Simulation summary

According to DFT-PBEsol, LiF (Fm-3m) has a m_e* of 0.89 m_e.
At the DFT (r2SCAN) level, AlWRuC (P-6m2) shows a D(E) averaged from about 0.2 eV below to about 0.2 eV above E_F of 0.460 states/eV per atom.
At the PET-OMAD-S (machine-learned potential) level, Cu3Au-type Ag3Au shows a V/N of 16.6 Å3/atom.
At the DFT-PBEsol level, ZrVN (P4/nmm) (on the lattice of TaVN) shows a D(E) averaged from about 0.2 eV below to about 0.2 eV above E_F of 0.434 states/eV per atom, a ħω_p (directional average) of 5.274 eV, a basal-plane Drude plasma energy ħω_p of 5.454 eV, a c-axis Drude plasma frequency of 4.893 eV, a direction-averaged resistivity scaling figure of merit (ρ_0λ) of 10.54 10⁻¹⁶ Ω m² and a basal-plane ρλ of 10.32 10⁻¹⁶ Ω m².
According to DFT (LDA), WMoN2 (P-6m2) (on the lattice of TiMoN2) has a D(E) averaged from about 0.2 eV below to about 0.2 eV above E_F of 0.474 states/eV per atom and a mean carrier speed at the Fermi energy of 6.657 10⁵ m/s.
According to DFT-PBEsol, LiGaSi (F-43m) (remark: without LO-TO splitting) has a highest Γ-point phonon frequency of 362 cm⁻¹.
At the MACE-MPA-0 (machine-learned potential) level, alpha-GeTe (R3m) (+2% biaxial strain in the (0001) plane, other dimensions held) shows an E_strain of 6.508 meV per atom and an average of the two in-plane principal stresses (tension taken as positive) of 1.765 GPa.
Experiment gives Ti2CIn (P63/mmc) a band gap of 0 eV (a metal, no gap). At the DFT (LDA) level, Ti2CIn MAX phase shows a calculated bandgap of 0.00 eV.
At the HSE06@PBE level, antifluorite Na2O (at 5 GPa) shows a calculated bandgap of 3.86 eV.
Experiment gives NaF (Fm-3m) at ambient pressure a band gap of 11.5 eV. According to GW (G0W0@PBEsol), rock-salt NaF (Fm-3m) (at 4.5 GPa) has a calculated minimum direct energy gap of 11.14 eV.
According to DFT-PBE, HfWCN (P3m1) has a D(E) averaged from about 0.2 eV below to about 0.2 eV above E_F of 0.377 states/eV per atom and a mean carrier speed at the Fermi energy of 3.565 10⁵ m/s.
According to HSE06@PBE, MoSeTe (R3m) has a calculated minimum direct energy gap of 1.808 eV.
At the DFT-PBEsol level, YScGaN3 (P3m1) (-2.25% biaxial strain in the (0001) plane) shows a longitudinal sound speed in the polycrystalline material of 7.714 km s⁻¹, a transverse acoustic velocity v_T in polycrystalline form of 4.093 km s⁻¹ and a Θ_D (elastic) of 608.8 K.
According to WC, cubic perovskite CsHgF3 (Pm-3m) (at 2.5 GPa) has a harmonic mean of the directional hole effective masses of 0.827 m_e.
Experiment gives FeSi (P213) at ambient pressure a thermal conductivity of 10 W/(m K) (298 K). According to PET-OMAD-S (machine-learned potential), epsilon-FeSi (at 1.5 GPa) has an average κ_L at 300 K of 16.14 W m-1 K-1 and a κ_l,avg (300 K, no isotope scattering) of 16.35 W m-1 K-1.
According to DFT-PBEsol, LaRh2B2C (I4/mmm) (on the lattice of LaNi2B2C) has a D(E) averaged from about 0.2 eV below to about 0.2 eV above E_F of 0.338 states/eV per atom.
According to Vashishta (force field), zinc-blende InP (F-43m) (+0.75% biaxial strain in the (001) plane) has an E_strain of 0.832 meV per atom and an average of the two in-plane principal stresses (tension taken as positive) of 0.699 GPa.
At the TASK level, half-Heusler YNiSb shows a calculated minimum direct energy gap of 1.484 eV.
According to DFT-PBEsol, Ta2Mo3 (R-3m) has a bulk modulus K of 253 GPa.
At the hybrid DFT (HSE06) level, GeSi3 (P-4m2) shows a calculated bandgap of 1.07 eV.
According to DFT-PBEsol, In2GaN3 (P-3m1) has a V/N of 11.5 Å3/atom.
As measured, Rb2Te (Fm-3m) has a = 8.49 Å (powder). As measured, Rb2Te (phase not stated) has a density of 3.62 g/cm³ (pycnometric). At the DFT-PBEsol level, antifluorite Rb2Te (Fm-3m) shows a mass density of 3.309 g/cm3, a mean nearest-neighbour (NN) spacing of 3.651 Å, a lattice constant a of 8.431 Å and an average nearest-neighbor distance at the 4-coordinate Rb site of 3.651 Å.
According to DFT-PBEsol, BeSO4 (I-4) has a calculated minimum direct energy gap of 7.191 eV.
According to DFT (LDA), CdCN2 (R-3m) has a m_e* of 0.68 m_e.
Experiment gives TiS2 (P-3m1) a band gap of 0.2 eV (approximate, degenerate semiconductor). At the TPSS level, TiS2 (I41/amd) shows a calculated bandgap of 0.00 eV.
At the DFT (LDA) level, fcc Ir (Fm-3m) shows a D(E) averaged from about 0.4 eV below to about 0.4 eV above E_F of 0.906 states/eV per atom.
At the revPBE level, Ag2Sn (R-3m) shows a D(E) averaged from about 0.2 eV below to about 0.2 eV above E_F of 0.312 states/eV per atom.
According to DFT (LDA), cubic perovskite CsCaF3 (Pm-3m) (at 2 GPa) has a calculated minimum direct energy gap of 7.436 eV.
According to PBE+D3, zinc-blende AlAs (F-43m) (+0.5% uniaxial strain along [001]) (remark: doubtful) has a harmonic mean of the directional hole effective masses of 0.235 m_e, an E_strain of 0.127 meV per atom and a σ (uniaxial, tension positive) of 0.360 GPa.
According to DFT-PBEsol, In2PSb (P-4m2) has an elastic stiffness constant C44 of 31.14 GPa, a Voigt-Reuss-Hill Poisson ratio ν_VRH of 0.299, an empirical Vickers hardness estimate of 3.706 GPa, a longitudinal sound speed in the polycrystalline material of 3.999 km s⁻¹, a transverse acoustic velocity v_T in polycrystalline form of 2.143 km s⁻¹ and a Θ_D (elastic) of 230.1 K.
At the DFT-PBEsol level, Al2AsSb (P-4m2) (-2.4% uniaxial strain along [001]) shows a lattice constant a of 4.224 Å, a lattice constant c of 5.784 Å, a mass density of 4.033 g/cm3, a mean nearest-neighbour (NN) spacing of 2.529 Å, a shortest As–X distance (X in the first shell) of 2.497 Å and a longest As–neighbour distance in the first coordination sphere of 2.497 Å.
Measurements on unstrained ZnS (P63mc) find a volume of 19.81 Å³/atom (diffraction). According to Stillinger-Weber (force field), wurtzite ZnS (P63mc) (+1.6% biaxial strain in the (0001) plane) has a V/N of 20.0 Å3/atom.